First-principles data

Crystal  Symmetry  Case  Theory  Remark  Result  measured
half-Heusler TaFeSb  -  -  DFT (r2SCAN)  -  calculated minimum direct energy gap 1.716 eV  -
Sr$_{2}$TiFeO$_{6}$  #225  uniaxially strained by +3% along [110]  SCAN  doubtful: the run may have ended in a false, metastable or unconverged electronic or spin state  magnetization M 0.27 Bohr magnetons per atom  -
vanadium dioxide(R)  -  +0.5% (001) biaxial strain  DFT (r2SCAN)  doubtful  ε$_{⊥}$ (normal to the (001) plane) -0.435 %  -
Pb$_{2}$ZrRuO$_{6}$  #123  -  LAK  -  DOS near E$_{F}$ (about ±0.2 eV) 0.221 states/eV per atom; spin polarization around the Fermi energy -89.07 %  -
CsCl-type LiAg  #221  uniaxially strained by +2% along [110]  vdW-DF-C09  -  DOS near E$_{F}$ (about ±0.2 eV) 0.291 states/eV per atom; strain energy per atom 1.388 meV/atom; uniaxial stress σ (positive in tension) 1.069 GPa  -
indium antimonide-I  -  uniaxially strained by +1% along [001]  DFT-PBE  -  crystallographic density D$_{x}$ 5.361 g/cm³; mean NN distance 2.877 Å; minimum distance from In to its nearest neighbors 2.877 Å; maximum first-shell bond length around indium 2.877 Å; mean transverse normal strain -0.341 %  unstrained InSb (F-43m): density = 5.78 g/cm³ (300 K)
ordered ZnSe$_{0.5}$Te$_{0.5}$  #156  -  DFT-PBEsol  doubtful: it includes the strain energy of another functional's geometry  formation energy -0.50 eV per atom  -
Mo  Im-3m  -  DFT-PBE  -  bulk modulus K 260 GPa  bulk modulus = 261.2 GPa
hcp Cu  P63/mmc  +2.4% biaxial strain in the (11-20) plane  DFT-PBEsol  doubtful  strain energy per atom 10.01 meV/atom  -
TaV2NbSi4  Pmmm  at 8 GPa  DFT-PBEsol  -  DOS near E$_{F}$ (about ±0.2 eV) 0.616 states/eV per atom  -
Na$_{3}$CuO$_{2}$  #72  -  DFT-PBEsol  -  unit-cell edge length a 5.281 Å; cell length b 10.45 Å; lattice parameter c 5.915 Å; crystallographic density D$_{x}$ 3.346 g/cm³; mean NN distance 2.100 Å; minimum distance from Cu to its nearest neighbors 1.870 Å  -
YInN$_{2}$  #156  -  GW (G0W0@PBE)  -  calculated band gap E$_{g}$ 1.05 eV  -
Ta$_{3}$N$_{5}$ (tantalum(V) nitride)  #63  -  DFT-PBEsol  -  hole eff. mass (directional harmonic avg.) 0.522 mₑ  -
KInBr2  P-3m1  -  LAK  doubtful  hole eff. mass (directional harmonic avg.) 1.652 mₑ  -
ordered Mo$_{0.5}$W$_{0.5}$Ge  #4  -  DFT-PBEsol  -  V/N 15.2 Å3/atom  -
WReS$_{4}$  #187  -  rev-vdW-DF2  -  V/N 17.8 Å3/atom  -
ordered GaP$_{0.25}$As$_{0.75}$  #121  -  PET-OMAD-S (machine-learned potential)  -  formation energy -0.33 eV per atom  -
2H-WSe2  P63/mmc  +2% uniaxial strain along [1-100], other dimensions held  PBE+D3(BJ)  -  hole eff. mass (directional harmonic avg.) 0.795 mₑ; strain energy per atom 4.645 meV/atom; uniaxial stress σ (positive in tension) 3.751 GPa  WSe2 (1H monolayer, P63/mmc): hole mass = 0.4 m_e (monolayer, doped, scanning SET compressibility)
YLuAsBi  #160  -  MACE-MPA-0 (machine-learned potential)  -  V/N 27.2 Å3/atom  -
Ti$_{2}$TaAl$_{3}$  #47  +3% (100) biaxial strain  SevenNet-0 (machine-learned potential)  -  strain energy per atom 9.758 meV/atom; ⟨σ$_{∥}$⟩ (tension positive) 3.300 GPa  -
HfSi$_{7}$C$_{8}$  #160  -  MACE-MPA-0 (machine-learned potential)  -  lowest optical-branch frequency at the BZ center (negative for an imaginary mode) 21.35 cm-1  -
Te (tellurium)  #221  at a pressure of 2 GPa  DFT (r2SCAN)  -  DOS near E$_{F}$ (about ±0.2 eV) 0.526 states/eV per atom; mean Fermi speed 16.45 10⁵ m/s  -
Mn$_{5}$FeSn$_{2}$  #38  -  DFT (r2SCAN)  -  DOS near E$_{F}$ (about ±0.2 eV) 0.555 states/eV per atom; spin polarization around the Fermi energy -31.08 %; largest local spin magnetic moment μ$_{spin}$ 3.749 μ_B  -
ordered Ge$_{0.875}$Si$_{0.125}$  #12  -  SCAN  -  calculated band gap E$_{g}$ 0.38 eV  -
half-Heusler NbCoSb  F-43m  +2.4% biaxial strain in the (001) plane  DFT-PBEsol  without LO-TO splitting  ω$_{max}$(Γ) 219 cm-1  -
α-titanium  -  -2.4% (0001) biaxial strain  vdW-DF-C09  without LO-TO splitting  ω$_{max}$(Γ) 214 cm-1  -
In$_{2}$GaAlO$_{6}$  #8  -1% (001) biaxial strain  DFT-PBEsol  -  maximum first-shell bond length around indium 2.486 Å; ε$_{⊥}$ (normal to the (001) plane) 0.545 %  -
MnCoSb$_{4}$  #10  uniaxially strained by -1% along [100]  MACE-MPA-0 (machine-learned potential)  -  V/N 21.3 Å3/atom  -
RhCo  #156  -  MACE-MPA-0 (machine-learned potential)  without LO-TO splitting  ω$_{max}$(Γ) 253 cm-1  -
RuTe2  Pa-3  +1% biaxial strain in the (001) plane  PET-OMat-S (machine-learned potential)  -  strain energy per atom 3.620 meV/atom; ⟨σ$_{∥}$⟩ (tension positive) 2.528 GPa  -
ScInGa$_{2}$N$_{4}$  #6  -  DFT-PBE  -  static relative permittivity 12.7  -
SrAl$_{6}$ZrO$_{12}$  #5  -  DFT-PBE  -  unit-cell edge length a 10.56 Å; cell length b 8.805 Å; lattice parameter c 5.997 Å; crystallographic density D$_{x}$ 3.524 g/cm³; mean NN distance 1.815 Å; β (conventional cell) 115.9 °  -